Calculated properties

LaTiGe (space group P4/nmm), (100) surface, 10.3 Å film by PBEsol+DMFT -> theoretical bandgap 0.0 eV
Ba4CaZn, (101) film, about 8 Å thick (on the ordered crystal's own axes), with Sr for the outermost Ba by HSE06 -> theoretical bandgap 0.0 eV
Be1 Sb2 Sn1 (space group #122) by WC (remark: doubtful: the gap is so narrow that the bands may be crossed or inverted) -> theoretical bandgap 0.1 eV
Co1 Mn1 Si2 (space group #12) by BEEF-vdW -> theoretical bandgap 0.0 eV
Al2 As3 Ga3 N3 Sb1 (space group #157), (10-10) surface, film thickness 10.3 Å by HSEsol (remark: doubtful: the cells may differ in a second way, such as a distortion that only some of them made, so their differences needn't come from the stated change) -> theoretical bandgap 1.2 eV
Cu3 In1 O2 (space group #64), (010) surface, film thickness 11.0 Å by HSE06 -> theoretical bandgap 1.0 eV
N5 Ta1 Y4 (space group #79), (110) surface, film thickness 10.5 Å by HSEsol -> theoretical bandgap 0.0 eV
Ba3SiI2 (space group Fddd), (010) surface, 6.9 Å film by r2SCAN -> theoretical bandgap 0.6 eV
Al1 Pd5 Zn4 (space group #123), (110) surface, film thickness 8.6 Å by HISS -> theoretical bandgap 0.0 eV
Cd4 Na1 P3 (space group #166), (11-20) surface, film thickness 8.6 Å by HSE06 -> theoretical bandgap 1.1 eV; vs experiment: Cd4 Na1 P3 (R-3m): band gap 1.0 eV (nanostructure, diffuse reflectance)
As2 Pt1 Rb4 (space group #166), (11-20) surface, film thickness 5.8 Å by AM05 -> theoretical bandgap 0.0 eV
Al5 Ni2 Ti1 (space group #139) by HSE12s -> theoretical bandgap 0.0 eV
Ni2 P3 Ti4 (space group #38), (010) surface, film thickness 5.4 Å by HSE06 -> theoretical bandgap 0.0 eV
Fe1 Hf4 (space group #87), (100) surface, film thickness 11.5 Å by HSE06 -> theoretical bandgap 0.0 eV
La2 Ni1 O6 Ti1 (space group #148) by HISS (remark: not the ground state) -> theoretical bandgap 5.1 eV
Pd4 Pt1 Rh1 (space group #12), (001) surface, film thickness 12.6 Å by HSE06 -> theoretical bandgap 0.0 eV
Pd6Sn2Si, (10-10) film, about 12 Å thick (on the ordered crystal's own axes), with Ni for the outermost Pd by HSE06 -> theoretical bandgap 0.0 eV
F8 Si1 Zn2 (space group #12), (100) surface, film thickness 8.7 Å by HISS -> theoretical bandgap 7.7 eV
Ca2 Cu2 Sn1 (space group #15), (100) surface, film thickness 14.1 Å by r2SCAN -> theoretical bandgap 0.0 eV
Pt2 S1 Se5 Ta1 (space group #8) by HSE06+D3(BJ) -> theoretical bandgap 0.0 eV
Ru2PtNiAl4 (space group P4/mmm), (110) surface, 10.6 Å film by HSE06 -> theoretical bandgap 0.0 eV
Hf2NbCN2 (space group I4mm) by optB86b-vdW -> theoretical bandgap 0.0 eV
TaMoS4 (space group Pmma), sheet, 2 layers by PBEsol+DMFT -> theoretical bandgap 0.0 eV
Ru5 W1 (space group #189), (10-10) surface, film thickness 16.3 Å by HSE06 -> theoretical bandgap 0.0 eV